{"formula": "Li2MgSe4Si", "sg": "I-42m, tetragonal", "xc": "PET-OMAD-S (machine-learned potential)", "remark": "without LO-TO splitting", "maximum zone-center phonon frequency (no LO-TO splitting) [cm^-1]": 439}
{"formula": "BaSc2Al2O7", "sg": "P63/m", "case": "at 4.5 GPa", "xc": "HSE06", "theoretical smallest valence-to-conduction band gap at the same k-point [eV]": 6.530, "Hill shear modulus [GPa]": 73.21, "E_VRH [GPa]": 190.7, "c11 [GPa]": 260.3, "c12 [GPa]": 125.8, "c13 [GPa]": 94.58}
{"formula": "Al3As4In3P2", "sg": "Cm, monoclinic", "case": "at p = 0.5 GPa", "xc": "r2SCAN", "effective mass of electrons [m_e]": 0.14}
{"formula": "Mn4MoTi", "sg": "F-43m, cubic", "xc": "AM05", "remark": "doubtful: the average over energy may be far from the value at the Fermi level itself, and can even change the other way", "D(E) averaged from about 0.2 eV below to about 0.2 eV above EF [states/eV per atom]": 1.602}
{"formula": "AuInSe2", "sg": "I-42d, tetragonal", "xc": "r2SCAN", "lowest ω_opt(Γ) (< 0 if imaginary) [cm^-1]": -27.36}
{"formula": "Li3N", "sg": "P6/mmm", "expt.": "volume 11.36 Å³/atom (diffraction)", "xc": "HSE06", "volume [Å^3/atom]": 10.8}
{"formula": "CdGeSe4Zn", "sg": "I-4, tetragonal", "case": "biaxially strained by -3% in the (001) plane", "xc": "HSE06", "lattice parameter along the a axis [Å]": 5.379, "lattice constant c [Å]": 12.21, "ρ_calc [g/cm3]": 5.326, "mean nearest-neighbour (NN) spacing [Å]": 2.417, "minimum first-shell coordination distance d_min of Ge [Å]": 2.362, "distance from Ge to its farthest first-shell neighbor [Å]": 2.362}
{"formula": "C40 TiSi2", "sg": "P6222", "case": "+1% uniaxial strain along [1-100]", "expt.": "unstrained TiSi2 (ε): band gap 0 eV (metallic, no gap)", "xc": "HSEsol", "theoretical band gap [eV]": 0.00}
{"formula": "AlSr3", "sg": "P4/mmm, tetragonal", "xc": "HSE06", "lowest ω_opt(Γ) (< 0 if imaginary) [cm^-1]": 55.61}
{"formula": "VMnFeAl", "sg": "F-43m", "xc": "MS-PBEl", "remark": "doubtful", "volume [Å^3/atom]": 11.8}
{"formula": "LiAgBa2Te2F2", "sg": "P-4m2", "case": "on the lattice of LiAgPb2Te2F2", "xc": "PBEsol", "Hill shear modulus [GPa]": 28.37, "E_VRH [GPa]": 75.07, "c11 [GPa]": 118.1, "c12 [GPa]": 53.33, "c13 [GPa]": 59.54}
{"formula": "CoCuRu2W4", "sg": "Amm2, orthorhombic", "xc": "r2SCAN", "ρ_calc [g/cm3]": 15.58, "mean nearest-neighbour (NN) spacing [Å]": 2.677, "lattice parameter along the a axis [Å]": 2.741, "cell parameter along the b axis [Å]": 5.401, "lattice constant c [Å]": 15.27, "average nearest-neighbor distance at the 14-coordinate W site [Å]": 2.865}
{"formula": "Co3Pt", "sg": "I4/mmm, tetragonal", "xc": "AM05", "remark": "doubtful: it includes the strain energy of another functional's geometry", "ΔEf [eV/atom]": -0.04}
{"formula": "O9RuSr3TiZr", "sg": "Amm2, orthorhombic", "xc": "PBEsol+DMFT", "long-time d-shell moment in the paramagnet (maximum over sites) [μ_B]": 1.490, "largest instantaneous d-shell magnetic moment [μ_B]": 1.956, "mass enhancement m*/m": 3.735}
{"formula": "BrI3O2Ru2", "sg": "C2, monoclinic", "xc": "rev-vdW-DF2", "ΔEf [eV/atom]": -0.72}
{"formula": "AgAlCd2Te4", "sg": "I-42m, tetragonal", "xc": "r2SCAN", "volume [Å^3/atom]": 32.9}